Calculated properties

Q: What does rev-vdW-DF2 give for ordered Ta₁.₅Nb₁.₅Br₈ in Cm (+1% biaxial strain in the (001) plane)?
A: The volume per atom is 26 Å³ per atom.

As measured, unstrained AlSb (F-43m) has a volume of 28.86 Å³/atom (diffraction).
Q: What does MACE-MPA-0 (machine-learned potential) give for aluminum antimonide (-1% uniaxial strain along [111])?
A: The volume per atom is 30 Å³ per atom.

Experiment gives SrRuO3 (Pnma) a volume of 12.08 Å³/atom (diffraction).
Q: What does MS2 give for cubic SRO (remark: not the ground state)?
A: The volume per atom is 12 Å³ per atom.

Q: What does DFT-LDA give for Fe₃Co in Cmmm (-1.5% uniaxial strain along [001])?
A: The volume per atom is 10 Å³ per atom.

Task: estimate the GFN1-xTB (tight binding) result for ordered Sn₀.₂₅Si₀.₇₅C in P4̄3m (-0.8% uniaxial strain along [111]).
Answer: volume per atom 12 Å³ per atom

Q: What does GGA-PBE give for ordered Ge₁.₅Si₁.₅N₄ in Pm (-2% biaxial strain in the (001) plane)?
A: The volume per atom is 11 Å³ per atom.

Q: What does GGA-PBEsol give for ordered CdCl₁.₅Br₀.₅ in P6̄m2?
A: The volume per atom is 30 Å³ per atom.

Task: estimate the GGA-PBEsol result for Ga₆AsN₅ in P31m.
Answer: volume per atom 13 Å³ per atom

Task: estimate the PET-OMAD-S (machine-learned potential) result for TaGe in F4̄3m.
Answer: volume per atom 24 Å³ per atom

Task: estimate the rigid-ion Morse (force field) result for CaZn3O4 in R3m (-1.2% uniaxial strain along [11-20]).
Answer: volume per atom 13 Å³ per atom

Q: What does PET-OMAD-S (machine-learned potential) give for B₃NPAs in P3m1?
A: The volume per atom is 10 Å³ per atom.

Task: estimate the DFT-LDA result for ordered AlP₀.₅Sb₀.₅ in R3m (-2.4% biaxial strain in the (11-20) plane).
Answer: volume per atom 24 Å³ per atom

Task: estimate the SCAN result for Nb2CSn MAX phase in P63/mmc.
Answer: volume per atom 16 Å³ per atom

Task: estimate the rVV10 result for ordered Hf₀.₅Ti₀.₅SeTe in P3m1.
Answer: volume per atom 27 Å³ per atom

Task: estimate the GGA-PBEsol result for CoTiCu2 in Pmmm.
Answer: volume per atom 12 Å³ per atom

Experiment gives ZnF2 (P42/mnm) a volume of 11.55 Å³/atom (diffraction).
Q: What does GGA-PBE give for rutile-type zinc fluoride?
A: The volume per atom is 12 Å³ per atom.